MgZn5S4Se2 (P3m1), Sb substituting for Se (next to 3 Mg and 1 Zn), 1 in 6 by r2SCAN → unit-cell parameter a 3.897 Å, unit-cell parameter c 19.51 Å, mean distance between the dopant and its 4 nearest neighbours 2.656 Å, per-atom volume change ΔV/V_0 1.430 %
Ir2AuZn3 (P4/mmm) by r2SCAN → unit-cell parameter a 3.093 Å, unit-cell parameter c 8.882 Å, volumetric mass density 15.20 g/cm^3, mean NN distance 2.608 Å, minimum interatomic distance 2.574 Å
Zr6RuIn (R-3) by r2SCAN → unit-cell parameter a 8.212 Å, unit-cell parameter c 8.888 Å
K8Na3Tl13 (R-3m) by r2SCAN → unit-cell parameter a 11.13 Å, unit-cell parameter c 23.37 Å; vs measured: a = 11.089, c = 23.154 Å (X-ray diffraction)
ilmenite-type MgGeO3, ruthenium at the magnesium position (Ru_Mg), on 1 of 8 sublattice sites by HSE06 → unit-cell parameter a 4.936 Å, unit-cell parameter c 13.84 Å, mean distance between the dopant and its 6 nearest neighbours 2.118 Å, per-atom volume change ΔV/V_0 0.628 %
Mg4La2PdAu (Amm2), copper at the gold position (Cu_Au), on 1 of 4 sublattice sites by r2SCAN → unit-cell parameter a 8.237 Å, lattice parameter b 4.473 Å, unit-cell parameter c 10.47 Å, mean distance between the dopant and its 9 nearest neighbours 2.911 Å, per-atom volume change ΔV/V_0 -0.663 %
Y2MnIr4Si3 (P-4m2), Zr substituting for Y, 1 in 8 by r2SCAN (remark: not the ground state) → unit-cell parameter a 4.050 Å, unit-cell parameter c 10.19 Å, mean distance between the dopant and its 16 nearest neighbours 3.149 Å, per-atom volume change ΔV/V_0 -0.696 %
delafossite CuInO2 (R-3m), Pt substituting for In, 1 in 7 by r2SCAN → unit-cell parameter a 3.304 Å, unit-cell parameter c 17.40 Å, mean distance between the dopant and its 6 nearest neighbours 2.063 Å, per-atom volume change ΔV/V_0 -0.377 %
Pb3Hf2SnO9 (P3m1) by r2SCAN → unit-cell parameter a 5.828 Å, unit-cell parameter c 7.233 Å
ordered Sn0.25Ge0.75Te (Pm), aluminum at the germanium position (Al_Ge) (site 2 of 3), on 1 of 12 sublattice sites by r²SCAN+rVV10 → unit-cell parameter a 7.348 Å, lattice parameter b 4.231 Å, unit-cell parameter c 7.729 Å, mean distance between the dopant and its 3 nearest neighbours 2.809 Å, per-atom volume change ΔV/V_0 -0.680 %
dolomite-type MnB2SnO6 by r2SCAN → unit-cell parameter a 4.777 Å, unit-cell parameter c 15.31 Å; vs measured: a = 4.787, c = 15.3 Å (tusionite, dolomite type)
FeCo8Ni3 (P-31m) by r2SCAN → unit-cell parameter a 4.292 Å, unit-cell parameter c 8.096 Å
NbCo4Au (F-43m) by r2SCAN → unit-cell parameter a 6.759 Å
NaH4AsO5 (P21/m), molybdenum at the arsenic position (Mo_As), on 1 of 4 sublattice sites by HSE06 → unit-cell parameter a 5.688 Å, lattice parameter b 7.184 Å, unit-cell parameter c 5.917 Å, mean distance between the dopant and its 4 nearest neighbours 1.828 Å, per-atom volume change ΔV/V_0 2.997 %
KMgCuS2 (P-1), arsenic at the sulfur position (As_S), on 1 of 12 sublattice sites by HSE06 → unit-cell parameter a 7.181 Å, lattice parameter b 5.538 Å, unit-cell parameter c 6.376 Å, average distance from the dopant site to its nearest neighbor 2.277 Å, per-atom volume change ΔV/V_0 0.260 %
Cu2HgSiS4 (Pmn21), Te substituting for Si, 1 in 4 by r2SCAN → unit-cell parameter a 7.651 Å, lattice parameter b 6.539 Å, unit-cell parameter c 6.364 Å, mean distance between the dopant and its 4 nearest neighbours 2.573 Å, per-atom volume change ΔV/V_0 3.547 %
Ni2AlO4 (I41/amd), Si substituting for Al, 1 in 4 by r2SCAN → unit-cell parameter a 5.706 Å, unit-cell parameter c 8.106 Å, mean distance between the dopant and its 4 nearest neighbours 1.655 Å, per-atom volume change ΔV/V_0 -0.366 %
MoSn2O6 (P42/mnm), sulfur at the oxygen position (S_O) (site 1 of 2), on 1 of 24 sublattice sites by r2SCAN → unit-cell parameter a 4.781 Å, unit-cell parameter c 9.677 Å, mean distance between the dopant and its 3 nearest neighbours 2.324 Å, per-atom volume change ΔV/V_0 3.082 %
inverse perovskite Ba3PbO (Pm-3m) by r2SCAN → unit-cell parameter a 5.486 Å; vs measured: a = 5.489 Å (single crystal, 295 K, single-crystal X-ray diffraction)
Ba2V3O9 (P21), tungsten at the vanadium position (W_V) (site 2 of 3), on 1 of 6 sublattice sites by r2SCAN → unit-cell parameter a 8.649 Å, lattice parameter b 5.808 Å, unit-cell parameter c 9.523 Å, mean distance between the dopant and its 4 nearest neighbours 1.778 Å, per-atom volume change ΔV/V_0 3.104 %
Sc3Fe8Ga (R3m) by PBEsol → unit-cell parameter a 4.789 Å, unit-cell parameter c 23.54 Å
RhClI2, isolated sheet by HSE06 → unit-cell parameter a 6.729 Å, lattice parameter b 11.17 Å, thickness d from the bottommost to the topmost atom 2.977 Å
YSc2CBi (P2/m), germanium at the bismuth position (Ge_Bi), on 1 of 6 sublattice sites by r2SCAN → unit-cell parameter a 4.575 Å, lattice parameter b 4.565 Å, unit-cell parameter c 4.890 Å, mean distance between the dopant and its 12 nearest neighbours 3.235 Å, per-atom volume change ΔV/V_0 -1.291 %
TiPt9Pd2 (P4/mmm), nickel at the palladium position (Ni_Pd), on 1 of 4 sublattice sites by r2SCAN → unit-cell parameter a 3.913 Å, unit-cell parameter c 11.75 Å, mean distance between the dopant and its 12 nearest neighbours 2.758 Å, per-atom volume change ΔV/V_0 -0.886 %